Computed values

Experimentally, Ni2B (I4/mcm) has a volume of 8.82 Å³/atom (diffraction). According to HSE12s, Ni2B (I4/mcm) has a volume of 8.4 Å³/atom.
According to DFT (PBEsol), TiNbMoCu (Pmmm, orthorhombic) ((2,2) superlattice) has a density of states within about 0.4 eV of the Fermi level of 0.861 states/eV per atom.